Computed values

With PBEsol, we obtain for Rb2LiIrI5Br (space group Cm, #8) (remark: doubtful) an orientationally averaged effective hole mass (harmonic average) of 1.774 m_e.
With HISS+SOC, we obtain for ordered CdS0.25Te0.75 (space group Amm2, #38) a theoretical VBM–CBM gap of 1.1 eV.
Calculations on Ga2AlBP4 (space group R3m) (-2.25% biaxial strain in the (11-20) plane) with r2SCAN yield a lattice parameter a of 3.661 Å, a unit cell dimension c of 35.82 Å, a density of 3.543 g/cm^3, an average nearest-neighbour interatomic distance of 2.178 Å, a minimum first-shell coordination distance d_min of Ga of 2.277 Å and a longest Ga bond length in the first coordination shell of 2.310 Å.
Calculations on RbK2Cu3As2 (space group R-3m, #166) with OFR2 yield a mean atomic volume of 24 A^3/atom.
With PBEsol, we obtain for double perovskite Cs2NaInCl6 (remark: without LO-TO splitting) a highest Γ-point phonon frequency of 285 cm⁻¹. Experimentally, it has a highest zone-centre phonon of 294.6 cm⁻¹ (single crystal, Raman spectroscopy).
With HSE12s, we obtain for Ti3Au (space group P4/mmm) (-1% biaxial strain in the (001) plane) a density of states within about 0.2 eV of the Fermi energy of 0.609 states/eV per atom, a mean magnitude of the group velocity on the Fermi surface of 2.778 10⁵ m/s, a strain energy of 2.402 meV per atom and a mean in-plane stress σ_∥ (positive = tensile) of -2.247 GPa.
With PBEsol, we obtain for CsAuF6 (space group R-3m, #166) (+0.5% biaxial strain parallel to (0001)) a lowest zone-center optical phonon frequency (negative if imaginary) of -25.52 cm⁻¹.
With PBEsol, we obtain for BaMgAg2V2O8 (space group P-3, #147) a formation energy per atom of -2.2 eV per atom.